{"compound": "Mn3Pt", "space_group": "Pm-3m", "method": "DFT-LDA", "remark": "not the ground state", "net magnetization [μB/atom]": 0.43}
{"compound": "VNbO4", "space_group": "Pmma", "system": "spins antiparallel between neighbouring (010) planes", "method": "r2SCAN+rVV10", "net magnetization [μB/atom]": 0.00}
{"compound": "B2 CoFe", "space_group": "Pm-3m", "experiment": "saturation moment per atom 2.42 μB (magnetization)", "method": "PW91", "net magnetization [μB/atom]": 2.22}
{"compound": "Fe3PdNi2", "space_group": "C2/m", "system": "-1% biaxial strain in the (001) plane", "method": "WC", "net magnetization [μB/atom]": 1.60}
{"compound": "Hg2MnF4", "space_group": "Pbam", "method": "r2SCAN meta-GGA", "net magnetization [μB/atom]": 0.00}
{"compound": "CrSnO3", "space_group": "R3", "method": "RPBE+U", "remark": "not the ground state", "net magnetization [μB/atom]": 0.00}
{"compound": "VF2", "space_group": "P42/mnm", "system": "-1% biaxial strain in the (001) plane", "method": "mBJ", "net magnetization [μB/atom]": 1.00}
{"compound": "EuTe", "space_group": "Fm-3m", "method": "revPBE+U", "net magnetization [μB/atom]": 3.50}
{"compound": "chromium niobate (CrNbO4)", "space_group": "Cmmm", "system": "in the ferromagnetic phase", "method": "HSE06 hybrid DFT", "net magnetization [μB/atom]": 0.50}
{"compound": "Co3Ni4Ag", "space_group": "P2/m", "system": "in the unit cell of Co3Ni4Cu", "method": "optB88-vdW", "net magnetization [μB/atom]": 0.88}
{"compound": "NdGa3", "space_group": "Pm-3m", "system": "(001) biaxial strain, ε = -1.6%", "method": "WC", "net magnetization [μB/atom]": 0.00}
{"compound": "Hf3Fe2Ge3", "space_group": "Cmcm", "method": "DFT (PBE)", "net magnetization [μB/atom]": 0.00}
{"compound": "LiCo6B4", "space_group": "P-6m2", "method": "rSCAN", "net magnetization [μB/atom]": 0.36}
{"compound": "Rb6Fe2O5", "space_group": "Cm", "method": "r2SCAN meta-GGA", "net magnetization [μB/atom]": 0.00}
{"compound": "hexagonal BaVSe3", "space_group": "P63/mmc", "system": "-1% biaxial strain in the (0001) plane", "method": "DFT (PBEsol)", "net magnetization [μB/atom]": 0.17}
{"compound": "VFeNi6", "space_group": "Cmmm", "method": "DFT (PBE)", "net magnetization [μB/atom]": 0.59}